According to r2SCAN, Ag₃Cl₂F₂ [P1̄] has a formation energy per atom of -0.93 eV atom⁻¹.
At the r2SCAN level, Mg2Sc2Zr6C3N7 [Cmmm] shows a formation energy per atom of -1.57 eV atom⁻¹.
At the r2SCAN level, Ba2Sc4Os2SnGe [Pmma] shows a formation energy per atom of -0.67 eV atom⁻¹.
According to r2SCAN, the titanium ruthenium oxide Ti₄RuO₁₀ [P4₂/mnm] has a formation energy per atom of -2.86 eV atom⁻¹.
At the r2SCAN+U level, As₇Ba₈Cu₃KO₃₂S [P1] shows a formation energy per atom of -2.20 eV atom⁻¹.
According to r2SCAN+rVV10, the scandium zirconium carbide Sc₂ZrC₂ [R3̄m] has a formation energy per atom of -0.75 eV atom⁻¹.
At the r2SCAN+U level, KNi2AlO6 [Cmcm] shows a formation energy per atom of -1.68 eV atom⁻¹.
According to r2SCAN, HfAu2 [I4/mmm] (no spin) has a formation energy per atom of -0.59 eV atom⁻¹.
At the r2SCAN level, Ce₄Os₇ intermetallic [P3̄m1] shows a formation energy per atom of -0.07 eV atom⁻¹.
According to HSEsol, Ca₃WO₆ (tricalcium tungstate) [P2₁/c] has a formation energy per atom of -2.93 eV atom⁻¹. Measurements on it find a formation enthalpy of -2930 kJ/mol (298 K, thermochemical tables).
At the r2SCAN level, BaN₂Si [R3] shows a formation energy per atom of -1.08 eV atom⁻¹.
According to r2SCAN, K2BaO2 [P-3m1] has a formation energy per atom of -1.76 eV atom⁻¹.
According to r2SCAN, the lithium titanium tantalum nitride LiTiTa₃N₅ [C2] has a formation energy per atom of -1.46 eV atom⁻¹.
At the r2SCAN level, CoSn [Pnma] shows a formation energy per atom of 0.15 eV atom⁻¹. Measurements on CoSn (P6/mmm) find a formation enthalpy of -7 kcal/mol, or -0.152 eV/atom (298 K).
At the r2SCAN level, the strontium scandium oxide Sr₃Sc₄O₉ [R3] shows a formation energy per atom of -3.52 eV atom⁻¹.
According to r2SCAN+rVV10, the cesium thallium bismuth selenide Cs₂TlBiSe₃ [P1̄] has a formation energy per atom of -0.87 eV atom⁻¹.
At the r2SCAN+U+rVV10 level, the copper oxide Cu₁₁O₁₂ [C2/m] shows a formation energy per atom of -0.73 eV atom⁻¹.
According to r2SCAN, BaCuSi₂ThZn [P2₁/m] has a formation energy per atom of -0.51 eV atom⁻¹.
At the r2SCAN level, the sodium hafnium sulfide NaHfS₂ [P6₃/mmc] shows a formation energy per atom of -1.66 eV atom⁻¹.
According to r2SCAN, RhIrP [P4/nmm] has a formation energy per atom of -0.66 eV atom⁻¹.
According to HSE06, Ag₂BaS₄Si [I4̄2m] has a formation energy per atom of -1.04 eV atom⁻¹.
At the r2SCAN+rVV10 level, F₃₅N₂OP₇ [P3m1] shows a formation energy per atom of -2.63 eV atom⁻¹.
According to r2SCAN, the calcium titanium nitride CaTiN₂ [P4/nmm] has a formation energy per atom of -1.64 eV atom⁻¹.
At the r2SCAN level, Pd₃Bi₄ intermetallic [C2/m] shows a formation energy per atom of -0.24 eV atom⁻¹.
According to r2SCAN+rVV10, B3 zinc oxide has a formation energy per atom of -1.65 eV atom⁻¹. Experiment gives ZnO (hexagonal, P63mc) a formation enthalpy of -350.5 kJ/mol (298 K).
At the r2SCAN level, CaNiGa₂ intermetallic [Cmcm] shows a formation energy per atom of -0.53 eV atom⁻¹.
According to r2SCAN+U+rVV10, B₃Fe₉H₈NO₄₀Si₁₂ [P1] has a formation energy per atom of -2.28 eV atom⁻¹.
According to rev-vdW-DF2, the lithium titanium chloride Li₃Ti₄Cl₁₁ [P3] has a formation energy per atom of -1.76 eV atom⁻¹.
According to r2SCAN, the platinum copper beryllium germanide Pt₃Cu₄Be₁₆Ge [P4̄3m] has a formation energy per atom of -0.32 eV atom⁻¹.
According to r2SCAN, BSi₂Zr₆ [P6̄2m] has a formation energy per atom of -0.66 eV atom⁻¹.
According to r2SCAN, Nb2B3 [Cmcm] has a formation energy per atom of -0.82 eV atom⁻¹.
At the optB86b-vdW level, TaTe₂ (tantalum ditelluride) [Cmc2₁] shows a formation energy per atom of -0.35 eV atom⁻¹.